{"formula": "Sr2VGeO6", "sg": "Fm-3m", "case": "sheared by +0.75% between the [001] and [110] axes", "xc": "r2SCAN", "remark": "doubtful", "shear stress τ [GPa]": 0.094}
{"formula": "LiCd2GaSe3S", "sg": "P1", "xc": "PET-OMat-S+D3(BJ) (machine-learned potential)", "enthalpy of formation [eV atom⁻¹]": -0.75}
{"formula": "CaRh2", "sg": "Fd-3m", "xc": "MACE-MPA-0 (machine-learned potential)", "remark": "without LO-TO splitting", "ω_max(Γ) [cm⁻¹]": 239}
{"formula": "alpha-V2O5", "sg": "Pmmn", "xc": "B3PW91", "computed band gap Eg [eV]": 3.84, "experimental value": "optical gap = 2.38 eV (orthorhombic layered (Pmmn), optical reflectance)"}
{"formula": "Ba3SrTaNbO9", "sg": "P3m1", "xc": "evGW@r2SCAN", "computed band gap Eg [eV]": 5.55}
{"formula": "Zr5B4", "sg": "R-3m", "xc": "rev-vdW-DF2", "remark": "doubtful: it includes the strain energy of another functional's geometry", "enthalpy of formation [eV atom⁻¹]": -0.41}
{"formula": "ZrCrSi4C6", "sg": "Pmm2", "case": "-2% uniaxial strain along [001]", "xc": "r2SCAN-L", "net spin moment [μB per atom]": 0.15}
{"formula": "Li2PbGeSe4", "sg": "I-42m", "xc": "AM05", "remark": "doubtful", "me* [m_e]": 0.33}
{"formula": "Ni3Pt", "sg": "P63/mmc", "xc": "PBEsol", "DOS within ~0.2 eV of EF [states/eV per atom]": 1.794, "spin polarization around the Fermi energy [%]": -75.08, "maximum atom-resolved spin moment [Bohr magnetons]": 0.686, "M_orb for the most magnetic atomic species [Bohr magnetons]": 0.020}
{"formula": "Ni2RhAl5", "sg": "Imm2", "xc": "PBEsol", "computed band gap Eg [eV]": 0.00}
{"formula": "CsCl-type TlBr", "sg": "Pm-3m", "xc": "MS0", "harmonic mean of the directional hole effective masses [m_e]": 0.429, "experimental value": "hole mass = 0.7 m_e (cubic, polaron)"}
{"formula": "HgFeRh4Al2", "sg": "P4/mmm", "xc": "N12", "volume per atom [Å³ per atom]": 14.2}
{"formula": "tetragonal barium molybdate", "case": "under uniaxial strain of +1.5% in the [100] direction", "xc": "PET-MAD-S 1.6 (machine-learned potential)", "volume per atom [Å³ per atom]": 16.8, "experimental value": "unstrained BaMoO4 (I41/a): volume = 16.67 Å³/atom (298 K, diffraction)"}
{"formula": "Sc5PSe4", "sg": "I4/m", "case": "-1.6% uniaxial strain along [100]", "xc": "r2SCAN", "volume per atom [Å³ per atom]": 20.0}
{"formula": "Ti2PtAl3", "sg": "Cmmm", "xc": "EAM (force field)", "remark": "doubtful: it relaxed to a cell whose proportions differ from the given one's by over 8%", "volume per atom [Å³ per atom]": 16.5}
{"formula": "tin telluride (SnTe)", "sg": "Pnma", "case": "(100) in-plane biaxial strain of +2.4%", "xc": "rev-vdW-DF2", "volume per atom [Å³ per atom]": 33.4, "experimental value": "unstrained SnTe (Fm-3m): volume = 31.45 Å³/atom (diffraction)"}